First-principles data

Calculations on PtTaS₂Te₂ in P2/m, #10 with rSCAN yield a density of states within about 0.2 eV of the Fermi level of 0.601 states/eV per atom. Calculations on intermetallic W₂CoAl₃ in R3̄m, #166 with EAM (force field) (remark: doubtful: it relaxed to a cell whose proportions differ from the given one's by over 8%) yield a bulk modulus of 181 GPa. Calculations on Ir2HgGa in Fm-3m with GGA-PBEsol yield a bulk modulus of 226 GPa. Calculations on ZrIn2Ga in I4/mmm with HISS+SOC yield a volume of 20.4 Å³ per atom. Calculations on cadmium copper zinc oxide (CdCuZn₂O₄) in P2/m, #10 with r2SCAN meta-GGA yield a volume of 10.7 Å³ per atom. With DFT-LDA, we obtain for lutetium gold oxide (LuAuO₂) in R3̄m, #166 a calculated smallest direct gap of 2.340 eV. Calculations on chalcopyrite GaCuSe₂ (-0.8% biaxial strain in the (110) plane) with r2SCAN meta-GGA yield a calculated smallest direct gap of 0.603 eV. In the lab, unstrained GaCuSe2 (chalcopyrite, I-42d) shows a band gap of 1.67 eV (direct). Calculations on intermetallic Nb₅MoRu₄ in P4/mmm, #123 with r2SCAN meta-GGA yield a lattice constant a of 3.198 Å, a lattice constant c of 15.62 Å, a density of 10.03 g/cm³ and a mean distance to the nearest neighbour of 2.734 Å. With HSE12, we obtain for HfSn₂GeO₆ in R3, #146 (on the lattice of Sn2HfSiO6) a calculated band gap of 2.76 eV. With rVV10, we obtain for SnGeS₃ in P3̄1m, #162 a volume of 23.7 Å³ per atom. In the lab, SnGeS3 (P21/c) shows a volume of 24.47 Å³/atom (diffraction). With optPBE-vdW, we obtain for HgAu₂GeS₄ in I4̄2m, #121 a calculated band gap of 0.00 eV. Calculations on intermetallic TaCo₅ in C2/m, #12 with r2SCAN meta-GGA yield a volume of 11.8 Å³ per atom.